We ran GGA-PBEsol on NaLaMn2O6 (P4/mmm) (+1.6% uniaxial strain along [110]) (remark: not the ground state; doubtful) and found that its density of states within about 0.2 eV of the Fermi level is 0.179 states/eV per atom and its spin polarisation near the Fermi level is 98.96 %.
When Pb<sub>7</sub>GeO<sub>8</sub> (Cm) (+1% biaxial strain parallel to (001)) is calculated with rev-vdW-DF2, the lattice constant a is 5.146 Å, the lattice constant b is 4.981 Å, the lattice constant c is 23.41 Å, the density is 9.136 g/cm³, the mean distance to the nearest neighbour is 2.186 Å and the shortest distance from Ge to its first shell of neighbours is 1.885 Å.
When TiZn<sub>2</sub> (P6<sub>3</sub>/mmc) is calculated with PET-OMat-S (machine-learned potential), the volume is 15 Å³/atom. Measurements on it find a volume of 15.19 Å³/atom (diffraction).
We ran r²SCAN on cubic CsCaBr<sub>3</sub> and found that its electron effective mass is 0.35 m_e.
When a sheet of GeSSe is calculated with GGA-PBE, the lowest optical phonon at the zone centre (negative if imaginary) is 129.6 cm⁻¹.
When CaMnSSe (Cm) is calculated with GGA-PBEsol, the shortest distance from Se to its first shell of neighbours is 2.673 Å and the longest distance from Se to its first shell of neighbours is 2.897 Å.
We ran GFN1-xTB (tight binding) on MoPtS<sub>4</sub> (P-6m2) (remark: doubtful: it relaxed to a cell whose proportions differ from the given one's by over 8%) and found that its volume is 17 Å³/atom.
We ran MS2 on W3TeO12 (Cm) (at 5 GPa) and found that its calculated smallest direct gap is 1.560 eV.